| Formula | Symmetry | Method | Remark | Result | measured |
|---|---|---|---|---|---|
| KLiO5Si2(1 0 1) surface | P2_1 | band alignment in G0W0 (on r²SCAN's bands) | - | G₀W₀ ionisation potential (IP) 10.22 eV; depth of the G0W0 quasiparticle conduction band edge below the vacuum level 1.70 eV | - |
| CaO8V3 | P2_1/m | r²SCAN+U | - | K0 82 GPa | - |
| Ag2GeMgO4 | Pc | DD-r²SCANH with spin-orbit coupling | - | calculated band-gap energy 3.10 eV | - |
| CeCuNi | C2/m | r²SCAN | - | modulus of elasticity in shear 24 GPa; Young's modulus E 64 GPa | - |
| calcium orthogermanate | Fd-3m | r²SCAN+rVV10 | - | volume 12.8 Å3/atom | Ca2GeO4 (Pnma): volume 14.46 Å³/atom (295 K, diffraction) |
| ThCr2Si2-type LaCo2Si2 | I4/mmm | r²SCAN | - | modulus of elasticity in shear 75 GPa; Young's modulus E 184 GPa | - |
| As8Fe7MnO32 | Pm | r²SCAN+U (on a learned potential's structures, which DFT didn't relax again where its forces were small, with any size correction from that potential's own relaxations) | - | lowest energy barrier for long-range migration of interstitial H 0.242 eV | - |
| Ho2InNi | P4/mmm | r²SCAN | - | rms Fermi velocity 6.54 10⁵ m/s; plasma frequency along the a axis 4.99 eV; b-axis plasma energy ħω_p 4.99 eV; ωp (E ∥ c) 4.82 eV | - |
| GaIr2O6 | P-42_1m | r²SCAN | - | K0 262 GPa | - |
| monoclinic sodium carbonate | - | r²SCAN | - | magnetic moment per atom 0.00 Bohr magnetons per atom | - |
| Hf6O35SSr24 | P1 | r²SCAN | - | modulus of elasticity in shear 47 GPa; Young's modulus E 121 GPa | - |
| Fe4NbTi5 | P4/mmm | r²SCAN | - | enthalpy of formation -0.16 eV/atom | - |
| Ag2CuSbTe4 | I-4 | r²SCAN | - | modulus of elasticity in shear 14 GPa; Young's modulus E 39 GPa | - |
| Ga2S2Te | I4_1md | a fit to the RPA's screening (on r²SCAN's bands) | - | inverse range of the dielectric screening 1.21 Å⁻¹ | - |
| Cr4MnS8Zn | F-43m | r²SCAN | - | K0 91 GPa | - |
| Ge4SiS6 | Cc | r²SCAN+rVV10 | - | magnetic moment per atom 0.00 Bohr magnetons per atom | - |
| Bi3Sc4Te | Cmmm | r²SCAN | - | calculated band-gap energy 0.00 eV | - |
| CaCu6In6 | Immm | r²SCAN | - | modulus of elasticity in shear 48 GPa; Young's modulus E 122 GPa | - |
| NbS3SeW | Pm | r²SCAN+D4 | - | layer exfoliation energy 21.2 meV Å⁻²; non-dispersion part of the exfoliation energy 5.61 meV Å⁻² | - |
| K16Na16O48SnTe15 | P3 | r²SCAN | - | volume 17.7 Å3/atom | - |
| Al4C4Ge | P6_3mc | r²SCAN | - | ΔE for the lowest-energy site swap of two unlike atoms 0.19 eV | - |
| LaMnO6Sb | P312 | HSE | - | enthalpy of formation -2.21 eV/atom | - |
| TiNbOs | Cmcm | r²SCAN | - | K0 226 GPa | - |
| N3Nb2(1 0 1) surface | Pnma | r²SCAN | - | work function 5.13 eV | - |
| CuPrSe3Sr | Pnma | r²SCAN+rVV10 | 4f moments left out | magnetic moment per atom 0.00 Bohr magnetons per atom | - |
| CdCsSmTe3 | Cmcm | r²SCAN+rVV10 | no self-trapped carrier was found | EST(h⁺) 0.00 eV | - |
| magnesium aluminate spinel | - | a hybrid's calculation of manganese's light (HSE06 ΔSCF on r²SCAN+U's structure, scaled to measurement) | - | emission energy Eem of Mn²⁺ 2.377 eV | - |
| Ge3W5(0 0 1) surface | I4/mcm | r²SCAN | - | γ_surf 1.66 J/m2 | - |
| C6H6O8N4F4(1 2 -1) surface | P2_1/c | r²SCAN+rVV10 | - | γ_surf 0.24 J/m2 | - |
| CrB-type NbB | Cmcm | r²SCAN, at 300 K with vibrations | - | equilibrium volume at 300 K (r2SCAN + phonons) 11.51 Å3/atom | volume 11.39 Å³/atom (diffraction) |
| anti-B-sesquioxide-type Mg3N2 | C2/m | r²SCAN | - | magnetic moment per atom 0.00 Bohr magnetons per atom | - |
| silver orthoborate | R-3c | r²SCAN | - | density 6.66 g cm⁻³; signed distance to the hull of all other phases (positive above) -4 meV/atom; E_coh per atom 4.34 eV/atom | - |